Computed values

## ordered Mg₀.₂₅Cd₀.₅Hg₀.₂₅Te (Pm, No. 6), at 6 GPa
PBEsol+SOC results
calculated energy band gap: 0.5 eV

## zinc indium titanium oxide (ZnIn₂TiO₆) (R3, No. 146)
HSE06 results
calculated energy band gap: 4.0 eV

## lithium strontium nitride (LiSrN) (P4₂/mmc, No. 131)
LDA results
calculated energy band gap: 0.3 eV

## chromium tin oxide (CrSnO₄) (Cmmm, No. 65)
LDA results
calculated energy band gap: 0.0 eV

## Ga₂GeTe (I4̄2d, No. 122), at 4 GPa
DD-r2SCANH results
calculated energy band gap: 1.4 eV

## ordered Hg₀.₅Zn₀.₅Se (P3m1, No. 156)
vdW-DF3-opt1 results
calculated energy band gap: 0.0 eV

## Sr-Pt-Cu-Zn compound SrPtCuZn (R3m, No. 160)
SG4 results
calculated energy band gap: 0.0 eV

## Be3Zn3S5Se (P3m1), +1% biaxial strain in the (0001) plane
B1WC results
calculated energy band gap: 3.2 eV

## Bi2O2S (P-3m1), +1% biaxial strain in the (0001) plane
SOGGA11 results
calculated energy band gap: 1.6 eV

## ordered YSc₀.₅In₀.₅N₂ (Cmmm, No. 65), [010] axis strained uniaxially by -3%
RS-DDH results
calculated energy band gap: 1.5 eV

## Al₃AsIn₃P₅ (Cm, No. 8)
HISS results
calculated energy band gap: 2.6 eV

## Se (C2/m, No. 12), at 4 GPa
HSE06+D3(BJ) results
calculated energy band gap: 0.0 eV
experiment: Se (grey (trigonal), P3121) at ambient pressure: band gap = 1.8 eV

## Co4HfV3 (Im-3m)
WC results
calculated energy band gap: 0.0 eV

## ordered Zr₀.₅Ti₀.₅SiO₄ (Immm, No. 71)
HSE06 results
calculated energy band gap: 2.9 eV

## cadmium telluride (CdTe), [110] axis strained uniaxially by -0.8%
MS2 results
calculated energy band gap: 1.0 eV
experiment: unstrained CdTe (sphalerite, F-43m): band gap = 1.5 eV (at Γ)

## Mg-Zr-Ir-Co compound MgZrIrCo (F4̄3m, No. 216), (110) plane strained biaxially by -1.5%
HSE06 results
calculated energy band gap: 0.0 eV

## Ni2Si3 (P63/mmc)
HSE06 results
calculated energy band gap: 0.0 eV

## barium tantalum oxide (Ba₃Ta₂O₈) (R3̄m, No. 166)
HSE06 results
calculated energy band gap: 6.1 eV

## molybdenum phosphide (MoP) (I4₁md, No. 109)
PBEsol results
calculated energy band gap: 0.0 eV
experiment: MoP (P-6m2): band gap = 0 eV (a metal, no gap)

## cesium calcium cadmium selenide (Cs₂CaCd₂Se₄) (C2/m, No. 12), (010) plane strained biaxially by -2%
HLE17 results
calculated energy band gap: 2.2 eV

## Sc-Co-In-Ga compound Sc₃Co₆In₂Ga (C2/m, No. 12)
BEEF-vdW results
calculated energy band gap: 0.0 eV

## alpha-cristobalite SiO2 (P41212), -0.5% biaxial strain in the (001) plane
r2SCAN+D4 results
calculated energy band gap: 6.3 eV
experiment: unstrained SiO2 (quartz, P3121): band gap = 9.0 eV (approximate)

## Y-Ni-Al compound YNi₃Al₄ (Im3̄m, No. 229)
HSE06 results
calculated energy band gap: 0.0 eV

## ordered HfPTe₀.₅Se₀.₅ (Imm2, No. 44)
HISS+SOC results
calculated energy band gap: 0.0 eV